Compound & Space group & System & Functional & Remark & Result & lab value \\
\hline
gallium antimonide(100) surface & No. 119 & 13.6 Å thin film & DFT (PBEsol) & - & mean distance to the nearest neighbour 2.793 Å; distance between the film's outermost nuclei 11.21 Å; shortest distance between two atoms 2.775 Å & - \\
intermetallic NiAl₆(11-20) surface & No. 166 & 4.2 Å thin film & DFT (PBEsol) & - & density of states within about 0.2 eV of the Fermi level 0.630 states/eV per atom & - \\
iridium nickel silicide (IrNiSi₂) & No. 26 & - & DFT (PBE) & - & energy of formation -0.6 eV per atom & - \\
rhombohedral bismuth triiodide & No. 148 & 2D slab, N = 3 layers & DFT-LDA & - & ionization potential 6.5 eV & BiI3 (R-3): ionisation energy = 6 eV (film, ultraviolet photoelectron spectroscopy) \\
lanthanum tritelluride & - & Se at the Te position (5-fold site) in a sheet, 1 out of 24 & DFT (PBE) & - & density of states within about 0.4 eV of the Fermi level 0.256 states/eV per atom & - \\
intermetallic KTl₂Bi & No. 225 & - & DFT (PBE) & - & energy of formation -0.2 eV per atom & - \\
zinc-blende Si₀.₅Ge₀.₅(110) surface & - & slab thickness 5.9 Å, H-passivated & PW91 & - & calculated band gap 1.6 eV & Si0.5Ge0.5 (alloy, amorphous): optical gap = 1.43 eV (film, hydrogenated a-Si,Ge:H, about 50 at.% Ge, magnetron sputtered, Tauc plot) \\
cobalt gold antimonide (CoAuSb₄) & No. 10 & - & SevenNet-0 (machine-learned potential) & - & lowest optical phonon at the zone centre (negative if imaginary) 34.01 cm⁻¹ & - \\
Hg₃Se₂Te(010) surface & No. 44 & 20.4 Å thin film & SevenNet-l3i5 (machine-learned potential) & - & surface energy 0.1 J/m² & - \\
silicon & - & neutral single vacancy, cell size N_atoms = 32 & DFT (PBEsol) & doubtful: the moment doesn't fit the electron count, so bands are partly filled on this k-mesh & net spin moment of the cell 0.666 μB; largest spin moment on one atom 0.038 μB & - \\
Ge₅Si & No. 164 & In at the Ge position (site 3 of 5), 10% In doping & DFT (PBEsol) & doubtful & net spin moment of the cell 0.102 μB; largest spin moment on one atom 0.020 μB & - \\
barium copper gallium phosphide (BaCuGaP₂) & No. 119 & (100) surface, 4.0 Å thin film & DFT (PBE) & - & electron affinity 3.4 eV & - \\
MoSSe & No. 44 & 2D slab, 1L & optB88-vdW & - & ionization potential 5.8 eV & - \\
ordered Cd₀.₅Hg₀.₅Te(11-20) surface & No. 156 & 11.7 Å thin film & HSE06 hybrid DFT & - & ionization potential 5.7 eV & - \\
hexagonal LaH3O3 & P63/m & - & DFT (PBEsol) & - & mean electronic relative permittivity 3.503; long-wavelength refractive index (mean over directions) 1.872; birefringence (extraordinary less ordinary index) 0.075 & refractive index = 1.76 (at 589 nm) \\
B₄P₃N & No. 215 & - & PET-MAD-S 1.6 (machine-learned potential) & - & energy of formation -0.3 eV per atom & - \\
chromium manganese aluminum antimonide (CrMnAlSb) & No. 4 & (001) surface, 9.9 Å thin film & DFT (PBE) & - & density of states within about 0.2 eV of the Fermi level 0.780 states/eV per atom; spin polarisation near the Fermi level -9.76 %; largest spin moment on one atom 3.280 μB & - \\
L10 NiFe(110) surface & - & 5.2 Å thin film & DFT-LDA & - & net moment 1.7 μB per atom & - \\
WS2 & P63/mmc & sheet, 5 layers & rVV10 & - & ionization potential 5.2 eV & WS2 (R3m): ionisation energy = 5.74 eV (film, 1 layer) \\
thortveitite-type cadmium pyroarsenate(110) surface & - & 16.7 Å thin film & DFT (PBE) & - & calculated smallest direct gap 1.922 eV & - \\
L12 La₃In & - & neutral vacancy on the La sublattice, cell size N_atoms = 32 & r2SCAN meta-GGA & - & mean outward shift of the defect site's first shell of neighbours -0.158 Å; largest shift of a host atom 0.296 Å & - \\
AuInSn & R-3m & (0001) surface, 7.6 Å film & PBE+D3(BJ) & - & density of states within about 0.2 eV of the Fermi level 0.542 states/eV per atom & - \\
ordered Hf₀.₅Zr₀.₅C & No. 129 & neutral vacancy on the C sublattice (next to 1 Hf and 5 Zr), cell size N_atoms = 32 & DFT (PBEsol) & - & density of states within about 0.4 eV of the Fermi level 0.206 states/eV per atom & - \\
lithium gallium selenide & - & (11-20) thin film, thickness ≈ 8 Å, indices referred to the ordered cell, Te substituted for the outermost Se & DFT (PBE) & - & ionization potential 5.7 eV & - \\
alpha-tin(001) surface & - & slab thickness 13.1 Å, H-passivated & DFT (PBEsol) & - & electron affinity 4.4 eV & - \\
ordered In₀.₅Ga₁.₅O₃ & No. 8 & Pb at the Ga position (site 2 of 3), 16.7% Pb doping & r2SCAN meta-GGA & doubtful: the moment doesn't fit the electron count, so bands are partly filled on this k-mesh & net spin moment of the cell 0.892 μB; largest spin moment on one atom 0.202 μB & - \\
BaCdOSe & No. 6 & - & DFT (PBE) & - & mean distance from Cd to its nearest neighbour 2.208 Å & - \\
yttrium oxide(0001) surface & No. 167 & 7.6 Å thin film & MACE-MPA-0 (machine-learned potential) & - & surface energy 1.4 J/m² & Y2O3 (cubic, Ia-3): mean surface energy = 1.66 J/m² (surface enthalpy) \\
tantalum tungsten selenide (TaWSe₄) & No. 187 & P at the Se position (next to 3 Ta), 1 out of 16 & rev-vdW-DF2 & - & density of states within about 0.4 eV of the Fermi level 0.379 states/eV per atom & - \\
In3GaTeSe3 & Cm & sheet, 1 layer & PBE+D3(BJ) & - & calculated band gap 1.6 eV & - \\
CaRuO3 & Pnma & - & HSE06+D3(BJ) & - & calculated band gap 0.0 eV & band gap = 0 eV (a metal, no gap) \\
Be₆P₂BiAs & No. 42 & - & r2SCAN meta-GGA & - & density of states within about 0.4 eV of the Fermi level 0.044 states/eV per atom; shear modulus (Hill average) 59.98 GPa; Young's modulus (Hill average) 144.8 GPa; highest zone-centre vibration of the computed cell 584.1 cm⁻¹; Poisson's ratio (Hill average) 0.207; longitudinal speed of sound in a polycrystal 6.080 km/s & - \\